Calculated properties

According to Stillinger-Weber (force field), ZnHg4S2Te3 in R3m (remark: without LO-TO splitting) has a highest zone-center phonon of 392 cm⁻¹. According to PET-MAD-S 1.6 (machine-learned potential), V2W3N5 in P-6m2 (remark: without LO-TO splitting) has a highest zone-center phonon of 559 cm⁻¹. At the HSE06 hybrid DFT level, Rb2GaF5 in P4/mmm (remark: without LO-TO splitting) shows a highest zone-center phonon of 514 cm⁻¹. At the BEEF-vdW level, rhombohedral Bi in R-3m (uniaxial strain ε = +1.5% along [1-100]) (remark: without LO-TO splitting) shows a highest zone-center phonon of 104 cm⁻¹. In experiments on unstrained Bi (rhombohedral (A7), R-3m), the highest zone-centre phonon is 98 cm⁻¹ (Raman). At the DFT (PBEsol) level, rhombohedral KNbO3 in R3m (-2% (11-20) biaxial strain) (remark: without LO-TO splitting) shows a highest zone-center phonon of 562 cm⁻¹. Experiment gives unstrained KNbO3 (R3m) a highest zone-centre phonon of 600 cm⁻¹ (A1(TO) frequency). At the DFT (PBEsol) level, Au3AgZn4 in R-3m (10 GPa) (remark: without LO-TO splitting) shows a highest zone-center phonon of 189 cm⁻¹. At the r2SCAN meta-GGA level, In4NAs2P in R3m (remark: without LO-TO splitting) shows a highest zone-center phonon of 496 cm⁻¹. At the PET-MAD-S 1.6 (machine-learned potential) level, AgZn2InO4 in I-42m (-3% uniaxial deformation along [110], cell otherwise fixed) (remark: without LO-TO splitting) shows a highest zone-center phonon of 599 cm⁻¹. According to DFT (PBEsol), Cu2HfAs2 in P-3m1 (remark: without LO-TO splitting) has a highest zone-center phonon of 239 cm⁻¹. At the r2SCAN meta-GGA level, Zn6S5Te in P3m1 (remark: without LO-TO splitting) shows a highest zone-center phonon of 341 cm⁻¹. According to DFT (PBEsol), NaAsF6 in R-3 (remark: without LO-TO splitting) has a highest zone-center phonon of 669 cm⁻¹. At the DFT (PBEsol) level, RhAl3 in Cmcm (remark: without LO-TO splitting) shows a highest zone-center phonon of 390 cm⁻¹. According to r2SCAN meta-GGA, Hf2GaPb3 in P-4m2 (3 GPa) (remark: without LO-TO splitting) has a highest zone-center phonon of 158 cm⁻¹. At the DFT-LDA level, CS2 in R-3c (4 GPa) (remark: without LO-TO splitting) shows a highest zone-center phonon of 1594 cm⁻¹. In experiments on CS2 (Cmce) at ambient pressure, the highest zone-centre phonon is 1530 cm⁻¹ (ATR infrared). At the HSE06 hybrid DFT level, rutile VO2 in P42/mnm (remark: without LO-TO splitting) shows a highest zone-center phonon of 817 cm⁻¹. Experimentally, VO2 (low-temperature phase, P21/c) has a highest zone-centre phonon of 710 cm⁻¹ (infrared-active, E perpendicular to a_m, infrared spectroscopy). According to rVV10, VMo2S3Se3 in P3m1 (remark: without LO-TO splitting) has a highest zone-center phonon of 366 cm⁻¹. At the r2SCAN+D3(BJ) level, HfSn2Te6 in P-3m1 (remark: without LO-TO splitting) shows a highest zone-center phonon of 195 cm⁻¹. According to PET-MAD-S 1.6 (machine-learned potential), W4Nb3Mo in Cm (+1.5% biaxial (001) strain at constant perpendicular cell length) (remark: without LO-TO splitting) has a highest zone-center phonon of 218 cm⁻¹. At the r2SCAN meta-GGA level, L21 FeCo2Ga (+1.6% (001) biaxial strain) (remark: without LO-TO splitting) shows a highest zone-center phonon of 261 cm⁻¹. According to MACE-MPA-0+D3(BJ) (machine-learned potential), Ag2GaBO4 in I-4 (remark: without LO-TO splitting) has a highest zone-center phonon of 839 cm⁻¹. At the DFT (PBEsol) level, BeOsSn in I4mm (remark: without LO-TO splitting) shows a highest zone-center phonon of 446 cm⁻¹. At the r2SCAN meta-GGA level, gamma-Ni2SiO4 (-0.8% (110) biaxial strain) (remark: without LO-TO splitting) shows a highest zone-center phonon of 842 cm⁻¹. As measured, unstrained Ni2SiO4 (Fd-3m) has a highest zone-centre phonon of 848 cm⁻¹ (Raman). According to DFT (PBEsol), BaCa2Bi2 in P-3m1 (remark: without LO-TO splitting) has a highest zone-center phonon of 170 cm⁻¹. According to r2SCAN meta-GGA, ZnCd3Te4 in I-42m (remark: without LO-TO splitting) has a highest zone-center phonon of 168 cm⁻¹. According to DFT (PBEsol), CaPbCl4 in P4/mmm (remark: without LO-TO splitting) has a highest zone-center phonon of 218 cm⁻¹. According to DFT (PBEsol), Sc6TaSbO2 in Fm-3m (keeping the Sc6TaNbO2 lattice) (remark: without LO-TO splitting) has a highest zone-center phonon of 454 cm⁻¹. At the HSE06 hybrid DFT level, Sc4CS3 in Cmmm (remark: without LO-TO splitting) shows a highest zone-center phonon of 485 cm⁻¹. According to r2SCAN meta-GGA, Ga3Al2Sb5 in I-4m2 (remark: without LO-TO splitting) has a highest zone-center phonon of 337 cm⁻¹. At the HSE06 hybrid DFT level, LuMoO4I in C2/m (remark: without LO-TO splitting) shows a highest zone-center phonon of 983 cm⁻¹. According to DFT (PBEsol), Cd2GeSiBi4 in I-4 (3 GPa) (remark: without LO-TO splitting) has a highest zone-center phonon of 310 cm⁻¹. At the rev-vdW-DF2 level, HfMoSe2Te2 in P-6m2 (remark: without LO-TO splitting) shows a highest zone-center phonon of 308 cm⁻¹. At the r2SCAN meta-GGA level, MgF2 in Pa-3 (remark: without LO-TO splitting) shows a highest zone-center phonon of 475 cm⁻¹. Measurements on MgF2 (rutile, P42/mnm) find a highest zone-centre phonon of 511.2 cm⁻¹ (single crystal, 300 K, Raman spectroscopy).